compound  symmetry  system  method  result  experimental value
MnFePtCo  P4mm  -  PBEsol  net magnetic moment 2.11 μB per atom  -
GeSi2O6  C2  indium at the germanium position (In_{Ge}), 1-in-4 replacement  LDA  net spin moment of the cell 1 μB; largest spin moment on one atom 0.117 μB  -
VOClBr  Imm2  sheet, 3 layers  PBE+D3(BJ)  density of states within about 0.2 eV of the Fermi level 0.346 states/eV per atom; spin polarisation near the Fermi level 99.96 %; largest spin moment on one atom 1.077 μB  -
α-bismuth triselenide  -  two-dimensional (2D) nanosheet, 3-layer  HSE06@PBE  calculated smallest direct gap 0.711 eV  Bi2Se3 (tetradymite-type, 6 quintuple layers, R-3m): optical gap = 0.5 eV (few layers, film, 6 layers, optical absorption)